Computed values

1. ordered HgS0.5Se0.5 in P3m1, under uniaxial strain of +2% in the [0001] direction: DFT (PBEsol) (remark: without LO-TO splitting) highest optical phonon frequency at Γ 240 1/cm
2. Sn2SiGeO8 in Cmmm, pressurized to 4 GPa: HSE06@PBE theoretical E_g (direct) 3.532 eV
3. CsAgO in I4/mmm: MACE-MPA-0 (machine-learned potential) average volume per atom 28 Å³ per atom; vs experiment: volume 26.96 Å³/atom (diffraction)
4. AlSb, (001)-plane biaxial strain: -1.2%: PET-MAD-S 1.6+D3(BJ) (machine-learned potential) average volume per atom 29 Å³ per atom; vs experiment: unstrained AlSb (F-43m): volume 28.86 Å³/atom (diffraction)
5. Rb2Ca2AsSb in P4mm, +1.5% biaxial strain in (001), no Poisson relaxation: DFT (PBEsol) (remark: without LO-TO splitting) highest optical phonon frequency at Γ 201 1/cm
6. Cd4Mg4Te7Se in P3m1: DFT (PBEsol) mass per unit volume 4.782 g/cc, average nearest-neighbor distance 2.736 Å, unit-cell parameter a 9.076 Å, unit-cell parameter c 7.394 Å, avg. NN distance at the Mg site (4 neighbors) 2.768 Å
7. Sr2HfRuO6 in C2/m, (001)-plane biaxial strain: +1.5%: MS2 average DOS within approximately ±0.2 eV of the Fermi level 0.162 states/eV per atom, spin polarisation near the Fermi level -98.56 %, maximum local spin moment 1.454 Bohr magnetons
8. Mg2Lu in P6_3/mmc: TPSS (remark: doubtful: it includes the strain energy of another functional's geometry) formation energy 0.0 eV per atom
9. ordered ZnS0.5Te0.5 in R3m, +1.6% biaxial strain in (0001), no Poisson relaxation: Stillinger-Weber (force field) strain energy E_s 9.272 meV/atom, average of the two in-plane principal stresses (tension taken as positive) 3.577 GPa
10. Ba2TiSnO6 in Fm-3m: DFT (PBE) average volume per atom 14 Å³ per atom
11. CaLaVO4 in Aem2: PBE+U magnetic moment 0.3 μB/atom
12. GeSn3O4, sheet: HSE06@PBE theoretical E_g (direct) 3.669 eV
13. α-MgCl2 in R-3m, (0001)-plane biaxial strain: +2.4%: PBE+D3(BJ) unit-cell parameter a 3.704 Å, unit-cell parameter c 17.30 Å, mass per unit volume 2.308 g/cc, average nearest-neighbor distance 2.525 Å, minimum distance from Mg to its nearest neighbors 2.525 Å, maximum first-shell bond length around magnesium 2.525 Å; vs experiment: unstrained MgCl2 (chloromagnesite, R-3m): a = 3.632, c = 17.795 Å (298 K, X-ray diffraction); unstrained MgCl2 (hexagonal, R-3m): density 2320 kg/m³, or 2.32 g/cm³ (298 K)
14. CaSrTi2O6 in P4mm, -3% biaxial strain in the (001) plane: rigid-ion Morse (force field) (remark: doubtful: it relaxed to a cell whose proportions differ from the given one's by over 8%) strain energy E_s 20.61 meV/atom, average of the two in-plane principal stresses (tension taken as positive) -9.896 GPa
15. CaIn2BiP in P6_3mc: SevenNet-0 (machine-learned potential) formation energy -0.4 eV per atom
16. KLaSn2O6 in P4/mmm: PBE0 theoretical E_g (direct) 4.357 eV
17. TaWS2Se2 in P3m1: optB88-vdW average DOS within approximately ±0.2 eV of the Fermi level 0.434 states/eV per atom
18. HfTi3Ge2Si6 in P2: DFT (PBE) unit-cell parameter a 4.931 Å, lattice parameter b 8.468 Å, unit-cell parameter c 5.024 Å, mass per unit volume 5.774 g/cc, average nearest-neighbor distance 2.598 Å, lattice angle β of the conventional cell 119.3 °
19. NbC in P-6m2: PET-OMAD-S (machine-learned potential) formation energy -0.3 eV per atom; vs experiment: NbC (cubic, Fm-3m): formation enthalpy -141.4 kJ/mol (298 K)
20. GaAl2Sb3 in Imm2: DFT (PBE) (remark: doubtful) CBM effective mass 0.05 m_0
21. Ag2PdSn in Pm, (001)-plane biaxial strain: +1%: DFT (PBE) average DOS within approximately ±0.2 eV of the Fermi level 0.400 states/eV per atom, strain energy E_s 1.354 meV/atom, average of the two in-plane principal stresses (tension taken as positive) 1.179 GPa
22. Sr2ScFeO5 in Ima2: DFT (r2SCAN) magnetic moment 0.0 μB/atom
23. GaInO3 in R32: PBEsol0 theoretical E_g (direct) 4.066 eV; vs experiment: GaInO3 (β-Ga2O3 type, C2/m): band gap 3.3 eV (approximate)
24. LaYNi2Se6 in P4/mmm: DFT (PBE) formation energy -0.8 eV per atom